Within r2SCAN, Rb2Sn2SbBi (Cm) is found to have a cell volume per atom of 40.1 Å³ per atom.
Lu3Bi2SbO6 (C2/m) was studied in r2SCAN, where its cell volume per atom equals 17.3 Å³ per atom.
Within PBEsol, GaAlPSb (Pmm2) (+1% biaxial strain in the (010) plane) is found to have a cell volume per atom of 24.7 Å³ per atom.
In the lab, unstrained Au (Fm-3m) shows a volume of 16.96 Å³/atom (diffraction). Within r2SCAN+rVV10, gold (Fm-3m) (-3% biaxial strain in the (111) plane) is found to have a cell volume per atom of 17.0 Å³ per atom.
LaYGeMoO8 (I-4) was studied in vdW-DF-cx, where its cell volume per atom equals 12.8 Å³ per atom.
Within PET-OMAD-S (machine-learned potential), AlGaAsSb (R3m) is found to have a cell volume per atom of 25.9 Å³ per atom.
LaRu2Ga2B (P4/mmm) was studied in PBEsol, where its cell volume per atom equals 16.1 Å³ per atom.
Within r2SCAN, Cd3AlB8 (P6/mmm) is found to have a cell volume per atom of 10.5 Å³ per atom.